DFT results

[SevenNet-l3i5 (machine-learned potential)] hexagonal YH2F (P6/mmm, No. 191): mean atomic volume = 14.1 A^3/atom
[PBEsol] BaPbTi2O6 (R3m): mean atomic volume = 12.5 A^3/atom
[PBE] trigonal ordered Hf0.75Zr0.25AlN2 (P-3m1, No. 164): mean atomic volume = 10.5 A^3/atom
[r2SCAN] cubic SnS2 (Fd-3m, No. 227): mean atomic volume = 23.7 A^3/atom
[r2SCAN] MoRu (P-6m2): mean atomic volume = 14.5 A^3/atom
[LDA] triclinic ordered ScTa0.5Nb0.5O4 (P1, No. 1): mean atomic volume = 10.4 A^3/atom
[SCAN] tetragonal ordered ScAuSn0.5Ge0.5 (P-4m2, No. 115): mean atomic volume = 20.9 A^3/atom
[rVV10] trigonal Ge2SbGaTe2Se3 (P3m1, No. 156): mean atomic volume = 26.9 A^3/atom
[PBEsol] Zr2AlRu3 (P-3m1): mean atomic volume = 15.7 A^3/atom
[PBEsol] orthorhombic Ta3HfSe5O3 (Pmm2, No. 25): mean atomic volume = 19.3 A^3/atom
[PBEsol] tetragonal Ni2KSe2 (I4/mmm, No. 139): mean atomic volume = 19.1 A^3/atom; vs experiment: volume 20.49 Å³/atom (diffraction)
[PET-MAD-S 1.6 (machine-learned potential)] rhombohedral Na2HCl (R-3m, No. 166): mean atomic volume = 18.5 A^3/atom